Computed values

Formula & Space group & Case & Theory & Result & experiment \\
\hline
In₃AgAu₃Pd₂ & #189 & at 5 GPa & r²SCAN & unit-cell edge length a 7.831 Å; unit-cell edge length c 2.966 Å; density ρ 13.24 g/cm^3; mean NN distance 2.799 Å; shortest Ag nearest-neighbour distance 2.766 Å; distance from silver to the furthest atom in its first coordination sphere 2.966 Å & - \\
AsSe₂ & #12 & at 2 GPa & r2SCAN+D3(BJ) & unit-cell edge length a 14.71 Å; cell length b 3.808 Å; unit-cell edge length c 5.538 Å; density ρ 5.432 g/cm^3; mean NN distance 2.373 Å; shortest Se nearest-neighbour distance 2.371 Å & - \\
ordered Ta₀.₅Nb₀.₅Co₂Mo & #115 & +0.5% biaxial strain in the (001) plane & r²SCAN & unit-cell edge length a 4.248 Å; unit-cell edge length c 5.931 Å; density ρ 10.88 g/cm^3; mean NN distance 2.583 Å; shortest Ta nearest-neighbour distance 2.585 Å; distance from tantalum to the furthest atom in its first coordination sphere 2.600 Å & - \\
WTa₂N₃ & #143 & -4.5% biaxial strain in the (0001) plane & r²SCAN & unit-cell edge length a 4.954 Å; unit-cell edge length c 5.997 Å; density ρ 15.31 g/cm^3; mean NN distance 2.019 Å; shortest N nearest-neighbour distance 1.947 Å; distance from nitrogen to the furthest atom in its first coordination sphere 2.152 Å & - \\
Sn₂MoZrS₈ & #12 & -1.2% uniaxial strain along [100] & r²SCAN & unit-cell edge length a 12.47 Å; cell length b 7.450 Å; unit-cell edge length c 7.130 Å; density ρ 4.074 g/cm^3; mean NN distance 2.488 Å; shortest Mo nearest-neighbour distance 2.417 Å & - \\
alpha-SnWO₄ & - & - & HSE06 & unit-cell edge length a 5.636 Å; cell length b 11.73 Å; unit-cell edge length c 5.028 Å; density ρ 7.323 g/cm^3; mean NN distance 1.890 Å; shortest Sn nearest-neighbour distance 2.187 Å & a = 5.627, b = 11.649, c = 4.997 Å (diffraction, on the paper's own axes) \\
GaMn₂VO₆ & #146 & -1.6% biaxial strain in the (0001) plane & r²SCAN & unit-cell edge length a 4.981 Å; unit-cell edge length c 13.87 Å; density ρ 5.461 g/cm^3; mean NN distance 1.928 Å; shortest O nearest-neighbour distance 1.910 Å; distance from oxygen to the furthest atom in its first coordination sphere 2.107 Å & - \\
MoSe2 & P21/m & -3.6% biaxial strain in the (001) plane & r2SCAN+D3(BJ) & unit-cell edge length a 5.723 Å; cell length b 3.165 Å; unit-cell edge length c 6.788 Å; density ρ 6.862 g/cm^3; mean NN distance 2.517 Å; shortest Se nearest-neighbour distance 2.486 Å & unstrained MoSe2 (hexagonal, P63/mmc): density 6.9 g/cm³ (298 K) \\
ordered HgSe₀.₆Te₀.₄ & #44 & at 4 GPa & r²SCAN & unit-cell edge length a 4.389 Å; cell length b 21.88 Å; unit-cell edge length c 6.152 Å; density ρ 8.406 g/cm^3; mean NN distance 2.628 Å; shortest Hg nearest-neighbour distance 2.582 Å & - \\
PdUSb₂ & #129 & - & PBEsol & unit-cell edge length a 4.304 Å; unit-cell edge length c 9.435 Å; density ρ 11.17 g/cm^3; mean NN distance 2.910 Å & - \\
HfO2 & Pbcn & -0.75% uniaxial strain along [001] & HSE06 & unit-cell edge length a 4.895 Å; cell length b 5.714 Å; unit-cell edge length c 5.167 Å; density ρ 9.675 g/cm^3; mean NN distance 2.029 Å; shortest Hf nearest-neighbour distance 2.029 Å & unstrained HfO2 (phase not stated): density 10.108 g/cm³ (X-ray diffraction) \\
orthorhombic tridymite (SiO₂) & #20 & +0.8% biaxial strain in the (010) plane & HSE06 & unit-cell edge length a 5.084 Å; cell length b 8.860 Å; unit-cell edge length c 8.423 Å; density ρ 2.104 g/cm^3; mean NN distance 1.605 Å; shortest Si nearest-neighbour distance 1.602 Å & SiO2 (C2221): a = 5.034, b = 8.755, c = 8.212 Å (diffraction, on the paper's own axes); unstrained SiO2 (α-tridymite, C2221): density 2.26 g/cm³ \\
AlIrF₆ & #148 & - & r²SCAN & unit-cell edge length a 4.869 Å; unit-cell edge length c 13.20 Å; density ρ 6.127 g/cm^3; mean NN distance 1.832 Å & - \\
AlB₄Sb₃As₂ & #160 & +1.5% uniaxial strain along [11-20] & PBEsol & unit-cell edge length a 3.601 Å; unit-cell edge length c 47.38 Å; density ρ 5.435 g/cm^3; mean NN distance 2.207 Å; shortest As nearest-neighbour distance 2.063 Å; distance from arsenic to the furthest atom in its first coordination sphere 2.191 Å & - \\
ZnRu₄Ni₂Hf & #38 & -1.5% biaxial strain in the (001) plane & r²SCAN & unit-cell edge length a 4.238 Å; cell length b 5.371 Å; unit-cell edge length c 9.486 Å; density ρ 11.78 g/cm^3; mean NN distance 2.541 Å; shortest Hf nearest-neighbour distance 2.603 Å & - \\
AuFe₂CrN & #123 & - & PBEsol & unit-cell edge length a 3.852 Å; unit-cell edge length c 3.804 Å; density ρ 11.02 g/cm^3; mean NN distance 2.073 Å & - \\
In₂Au₄Ba₃ & #12 & -2.4% uniaxial strain along [010] & r²SCAN & unit-cell edge length a 12.78 Å; cell length b 4.697 Å; unit-cell edge length c 9.699 Å; density ρ 8.944 g/cm^3; mean NN distance 3.003 Å; shortest Ba nearest-neighbour distance 3.309 Å & - \\
Sn₃V₂Hf & #63 & - & PBE & unit-cell edge length a 3.331 Å; cell length b 10.65 Å; unit-cell edge length c 13.66 Å & - \\
C₄H₅IN₂O & #2 & -4.5% biaxial strain in the (010) plane & HSE06+D3 & unit-cell edge length a 5.980 Å; cell length b 7.417 Å; unit-cell edge length c 7.400 Å; density ρ 2.478 g/cm^3; mean NN distance 1.239 Å; shortest O nearest-neighbour distance 1.341 Å & C4H5IN2O (P-1): a = 6.526, b = 7.349, c = 7.64 Å (single crystal, 293 K, single-crystal diffraction, on the paper's own axes) \\
BeCu2SiS4 & I-42m & - & HSE06 & unit-cell edge length a 4.998 Å; unit-cell edge length c 10.76 Å; density ρ 3.611 g/cm^3; mean NN distance 2.184 Å & - \\
ordered VSe₁.₇₅S₀.₂₅ & #156 & no spin & r2SCAN+D3(BJ) & unit-cell edge length a 6.611 Å; unit-cell edge length c 6.147 Å; density ρ 5.628 g/cm^3; mean NN distance 2.417 Å & - \\
SnAg₂SbSe₄ & #10 & - & r²SCAN & unit-cell edge length a 6.960 Å; cell length b 4.055 Å; unit-cell edge length c 7.050 Å; density ρ 6.846 g/cm^3; mean NN distance 2.846 Å; lattice parameter β (conventional cell) 109.7 ° & - \\
delafossite YCuO2 & R-3m & +2% biaxial strain in the (0001) plane & HSE06 & unit-cell edge length a 3.592 Å; unit-cell edge length c 16.91 Å; density ρ 4.861 g/cm^3; mean NN distance 1.942 Å; shortest Y nearest-neighbour distance 2.301 Å; distance from yttrium to the furthest atom in its first coordination sphere 2.301 Å & unstrained YCuO2 (3-layer polytype, R-3m): a = 3.53, c = 17.13 Å (powder) \\
MoS3 & Pnma & -1.2% biaxial strain in the (001) plane & r2SCAN+rVV10 & unit-cell edge length a 14.74 Å; cell length b 4.366 Å; unit-cell edge length c 5.978 Å; density ρ 3.316 g/cm^3; mean NN distance 2.182 Å; shortest S nearest-neighbour distance 2.106 Å & - \\